DFT results

## ordered In0.875Al0.125P (#216)
r2SCAN+rVV10 results
atomic volume: 24.8 Å³ per atom

## IrRhTiHfLi2GeSi (#160)
r2SCAN results
atomic volume: 14.1 Å³ per atom

## ZrC7 (#215)
r2SCAN results
atomic volume: 8.2 Å³ per atom

## NbO2Br (niobium dioxide bromide) (#62)
r2SCAN+rVV10 results
atomic volume: 17.3 Å³ per atom

## ZnSnN2 (zinc tin nitride) (#115)
r2SCAN+rVV10 results
atomic volume: 13.4 Å³ per atom

## SnAg3Li6 (#123)
r2SCAN results
atomic volume: 16.8 Å³ per atom

## AlSiCN (Pmn21)
r2SCAN results
atomic volume: 10.4 Å³ per atom

## Na2CaTa2Nb2O8 (Pbcm)
r2SCAN results
atomic volume: 11.7 Å³ per atom

## face-centered cubic neodymium
r2SCAN+rVV10 results
atomic volume: 34.9 Å³ per atom
experimental value: Nd (P63/mmc): volume 34.18 Å³/atom (diffraction)

## MoO3 (P-62m)
r2SCAN+rVV10 results
atomic volume: 15.2 Å³ per atom
experimental value: MoO3 (Pnma): volume 12.69 Å³/atom (diffraction)

## Al3Ga2Cu5O10 (#166)
r2SCAN results
atomic volume: 10.3 Å³ per atom

## Y3VO6 (R-3)
r2SCAN+U results
atomic volume: 13.6 Å³ per atom

## Mo3Hf5O (#123)
PBEsol results
atomic volume: 16.9 Å³ per atom

## SmPd5Ag2 (I4/mmm)
r2SCAN results
atomic volume: 16.9 Å³ per atom

## PbSnSb2Te2 (P3m1)
r2SCAN+rVV10 results
atomic volume: 32.5 Å³ per atom

## AlLiSi2N4 (#7)
r2SCAN results
atomic volume: 9.7 Å³ per atom